Task: estimate the MACE-MPA-0 (machine-learned potential) result for monoclinic Co2Pt5RuSi8 (Cm).
Answer: lowest optical phonon at the zone centre (negative if imaginary) 57.00 cm⁻¹

Q: What does DFT-PBE give for hexagonal MnPtGa (P6_3/mmc)?
A: The density of states within about 0.2 eV of the Fermi level is 0.578 states/eV per atom, the spin polarisation near the Fermi level is -31.20 % and the largest spin moment on one atom is 3.293 μB.

Task: estimate the DFT-r2SCAN result for bcc iron (Im-3m).
Answer: volume 11.7 Å³/atom
Experimentally, Fe (Im-3m) has a volume of 11.78 Å³/atom (diffraction).

Q: What does PET-OMat-S (machine-learned potential) give for rhombohedral Sr2SiCO6 (R32) (remark: without LO-TO splitting)?
A: The highest zone-center phonon is 1349 cm-1.

Task: estimate the GW (G₀W₀@PBEsol) result for B2AsSb (P3m1) (-2.4% biaxial strain in the (0001) plane, other dimensions held).
Answer: computed band gap 1.06 eV

Q: What does PBE+U give for trigonal CdCuCoF6 (P-31c)?
A: The largest spin moment on one atom is 2.810 μB.

Q: What does DFT-r2SCAN give for tetragonal LaRu2Cd2B (P4/mmm) ((001) in-plane biaxial strain of +3%)?
A: The density of states within about 0.2 eV of the Fermi level is 0.517 states/eV per atom, the energy relative to the unstrained cell is 22.30 meV/atom and the mean in-plane stress, positive in tension is 6.269 GPa.

Q: What does DFT-PBE give for a nanosheet of SnGeSe2?
A: The lowest optical phonon at the zone centre (negative if imaginary) is 55.40 cm⁻¹.